First-principles data

hexagonal Ag2Sc [P6/mmm, No. 191], 3 GPa by revTPSS → calculated VBM–CBM gap 0.00 eV
bcc Fe [Im-3m], +4.5% biaxial strain in the (111) plane by PET-OMat-S (machine-learned potential) → V/N 12.2 Å³ per atom [lab value: unstrained Fe (Im-3m): volume = 11.64 Å³/atom (10 K, diffraction)]
tetragonal CGeSnV [P-4m2, No. 115] by PET-OMat-S (machine-learned potential) → ΔE_f 0.55 eV per atom
tetragonal NiO3Sc [P4mm, No. 99], 3 GPa by GGA-PBEsol → unit-cell edge length a 3.559 angstrom, c-axis lattice parameter 4.019 angstrom, density 4.946 g/cm³, average nearest-neighbour interatomic distance 1.894 angstrom
monoclinic I2LiN2Sc [P21/c, No. 14] by GGA-PBEsol → V/N 27.0 Å³ per atom
Pt3Ga [Pm-3m], on the lattice of Fe3Ga by GGA-PBEsol → average nearest-neighbour interatomic distance 2.558 angstrom, average distance from the Pt site to its 12 nearest neighbors 2.558 angstrom
δ-tungsten mononitride, 4 GPa by PET-MAD-S 1.6 (machine-learned potential) → V/N 10.0 Å³ per atom [lab value: WN (P-6m2) at ambient pressure: volume = 10.23 Å³/atom (diffraction)]
MgZn3O4 [Pmm2], -0.75% biaxial strain in the (001) plane by MACE-MPA-0+D3(BJ) (machine-learned potential) → V/N 12.0 Å³ per atom
rhombohedral ordered Ta0.4Nb0.6P [R-3m, No. 166] by PET-MAD-S 1.6 (machine-learned potential) → V/N 16.4 Å³ per atom
trigonal HfS2Se2W [P3m1, No. 156] by PBE+D3(BJ) → ΔE_f -0.96 eV per atom
trigonal ordered Cd0.5Zn0.5Se [P3m1, No. 156] by PBE0 → calculated VBM–CBM gap 2.20 eV [lab value: Cd0.5Zn0.5Se (alloy, F-43m): band gap = 2.1 eV (experimental value quoted from Adachi's 2009 compilation)]
CsCl-type cobalt aluminide, 3 GPa by GGA-PBE (remark: without LO-TO splitting) → highest phonon wavenumber at q = 0 (without LO–TO splitting) 337 cm-1
hexagonal AgCo [P-6m2, No. 187], alternating spin-up and spin-down (10-10) planes by GGA-PBEsol → magnetic moment 0.00 μB/atom
trigonal HfSe4V [P-3m1, No. 164] by MACE-MPA-0 (machine-learned potential) (remark: doubtful: it includes the strain energy of another functional's geometry) → ΔE_f -0.96 eV per atom
orthorhombic CCr4N3Nb4 [Amm2, No. 38] by GGA-PBEsol → V/N 11.0 Å³ per atom
FePtPd2 [Fm-3m], at 6 GPa by GGA-PBE → magnetic moment 0.97 μB/atom
A15 vanadium-gallium by GGA-PBEsol → V/N 13.3 Å³ per atom
B2 MgSc [Pm-3m, No. 221] by GGA-PBEsol → D(E) averaged from about 0.2 eV below to about 0.2 eV above E_F 1.231 states/eV per atom, average Fermi velocity 3.183 10⁵ m/s
hexagonal molybdenum mononitride [P63/mmc, No. 194], under biaxial strain of +1.6% in the (0001) plane by GGA-PBE → D(E) averaged from about 0.2 eV below to about 0.2 eV above E_F 0.412 states/eV per atom, strain energy E_s 10.26 meV atom⁻¹, mean in-plane stress σ_∥ (positive = tensile) 10.24 GPa
γ-CuTi [P4/nmm, No. 129] by GGA-PBEsol → V/N 13.8 Å³ per atom [lab value: volume = 14.22 Å³/atom (diffraction)]
demicheleite-(Br) (BiSBr) [Pnma] by LDA → calculated smallest valence-to-conduction band gap at the same k-point 1.800 eV [lab value: BiSBr (Pnma): smallest direct gap = 1.97 eV (nanostructure, diffuse reflectance)]
rhombohedral ClCuGaP [R3m, No. 160] by GGA-PBE (remark: without LO-TO splitting) → highest phonon wavenumber at q = 0 (without LO–TO splitting) 385 cm-1
rhombohedral ordered PbS0.5Se0.5 [R3m, No. 160] by r²SCAN → hole effective mass m_h* harmonically averaged over directions 0.618 m0
monoclinic GeMgO6Sc2 [P21/c, No. 14], 15 GPa by r2SCAN+D3(BJ) → electron effective mass m* 1.97 m0
orthorhombic Mg3SSeTe [Imm2, No. 44] by LAK (remark: doubtful: it includes the strain energy of another functional's geometry) → ΔE_f -1.32 eV per atom
cubic potassium hexabromoselenate [Fm-3m, No. 225] by PET-MAD-S 1.6 (machine-learned potential) → V/N 32.1 Å³ per atom [lab value: volume = 30.91 Å³/atom (diffraction)]
GeSe, sheet, +1% uniaxial strain in its plane, at right angles to a shortest lattice vector by r²SCAN → EA 3.27 eV
GeSi11 [P3m1] by GFN1-xTB (tight binding) → V/N 22.1 Å³ per atom
orthorhombic ordered PbZr0.5Ti0.5O3 [Amm2, No. 38] by GGA-PBEsol → V/N 13.5 Å³ per atom
cubic AgAuCd2 [Fm-3m, No. 225] by LDA (remark: without LO-TO splitting) → highest phonon wavenumber at q = 0 (without LO–TO splitting) 138 cm-1
tetragonal ordered Cd0.5Hg0.5S [P-4m2, No. 115] by PBEsol+D3(BJ) (remark: doubtful: the gap is so narrow that the bands may be inverted) → electron effective mass m* 0.04 m0
tetragonal MgMnSb2 [P4/nmm, No. 129] by PET-OMat-S (machine-learned potential) (remark: without LO-TO splitting) → highest phonon wavenumber at q = 0 (without LO–TO splitting) 199 cm-1